Computed values

FePtNi6 in P4/mmm, No. 123, +2% uniaxial deformation along [110]
functional: EAM (force field)
mean atomic volume: 11.2 A^3/atom

CoCu in P-6m2, No. 187
functional: PET-OMat-S (machine-learned potential)
mean atomic volume: 11.3 A^3/atom

AgCuSn2 in Pmma
functional: RPBE
mean atomic volume: 22.5 A^3/atom

antiperovskite Sr3PbO in Pm-3m
functional: GGA-PBE
mean atomic volume: 28.9 A^3/atom
experiment: volume = 27.32 Å³/atom (diffraction)

PtZr in Pm-3m
functional: LAK
mean atomic volume: 19.3 A^3/atom
experiment: volume = 18.13 Å³/atom (diffraction)

ordered Ge0.125Si0.875 in Amm2, No. 38, -0.5% uniaxial deformation along [001]
functional: GGA-PBEsol
mean atomic volume: 20.4 A^3/atom

ordered Ga0.5Al1.5O3 in Cm, No. 8, under biaxial strain of +1% in the (100) plane
functional: GGA-PBE
mean atomic volume: 10.1 A^3/atom

Li2AuBi in F-43m, No. 216
functional: GGA-PBEsol
mean atomic volume: 18.7 A^3/atom
experiment: volume = 18.38 Å³/atom (diffraction)

WMoCuAl5 in P4/mmm, No. 123, under biaxial strain of +0.8% in the (001) plane
functional: LDA
mean atomic volume: 14.3 A^3/atom

Mo3ReS8 in P-6m2, No. 187
functional: optB88-vdW
mean atomic volume: 18.3 A^3/atom

zinc blende CdTe, -0.5% uniaxial deformation along [111]
functional: bond-order (force field)
mean atomic volume: 34.0 A^3/atom
experiment: unstrained CdTe (F-43m): volume = 34.01 Å³/atom (diffraction)

wurtzite InAs in P63mc, No. 186
functional: PET-MAD-S 1.6 (machine-learned potential)
mean atomic volume: 28.4 A^3/atom
experiment: InAs (F-43m): volume = 27.79 Å³/atom (diffraction)

ScZrCu2 in Pm, No. 6
functional: GGA-PBEsol
mean atomic volume: 16.8 A^3/atom

Al4P3N in P-43m, No. 215
functional: LDA
mean atomic volume: 17.0 A^3/atom

TiSnS4 in P-3m1, No. 164
functional: PET-MAD-S 1.6+D3(BJ) (machine-learned potential)
mean atomic volume: 21.1 A^3/atom

Ba2ZrSnO6 in P4/mmm, No. 123, P4/mmm ordering, 33% unlike pairs
functional: PET-OMat-S (machine-learned potential)
mean atomic volume: 14.9 A^3/atom

ordered In0.5Ga0.5N in Cm, No. 8
functional: GFN1-xTB (tight binding)
mean atomic volume: 14.9 A^3/atom

cotunnite (PbCl2) in Pnma, No. 62
functional: r²SCAN
mean atomic volume: 26.6 A^3/atom
experiment: volume = 25.91 Å³/atom (diffraction)

SiP2O7 in P63/m, No. 176, starting from the P63 structure
functional: PBE+D3(BJ)
mean atomic volume: 11.6 A^3/atom
experiment: SiP2O7 (P21/c): volume = 10.88 Å³/atom (diffraction)

Pb5C4Ge in R3m
functional: MACE-MPA-0 (machine-learned potential)
mean atomic volume: 21.0 A^3/atom

Sn4Ge3Si5 in Cm, No. 8, at a pressure of 8 GPa
functional: PET-MAD-S 1.6 (machine-learned potential)
mean atomic volume: 24.1 A^3/atom

NaAgCl2 in P-3m1, No. 164, under biaxial strain of -1.5% in the (0001) plane
functional: PET-MAD-S 1.6 (machine-learned potential)
mean atomic volume: 21.5 A^3/atom

hcp Au in P63/mmc
functional: SCAN
mean atomic volume: 17.5 A^3/atom
experiment: volume = 17.77 Å³/atom (diffraction)

ordered W0.5Mo0.5 in Imma, No. 74, +1.2% uniaxial deformation along [010]
functional: PET-MAD-S 1.6 (machine-learned potential)
mean atomic volume: 16.0 A^3/atom

ZrSi7C8 in Pm
functional: GFN1-xTB (tight binding)
mean atomic volume: 11.9 A^3/atom

SnSi5C6 in P3m1, at 5 GPa
functional: PET-MAD-S 1.6 (machine-learned potential)
mean atomic volume: 11.0 A^3/atom

LuGaSb in Imma, No. 74
functional: GGA-PBE
mean atomic volume: 24.6 A^3/atom

wurtzite InN
functional: r²SCAN
mean atomic volume: 15.6 A^3/atom
experiment: volume = 15.39 Å³/atom (diffraction)

In4AlAsSb4 in R-3m
functional: LDA
mean atomic volume: 25.1 A^3/atom

Cs3Ni2O4 in F222, No. 22
functional: PBE+U
mean atomic volume: 19.6 A^3/atom

La4CuAlO8 in C2/m, No. 12, under biaxial strain of +2.4% in the (010) plane
functional: GGA-PBEsol
mean atomic volume: 13.7 A^3/atom

Hf3CN2 in Cmmm, No. 65
functional: GGA-PBE
mean atomic volume: 12.0 A^3/atom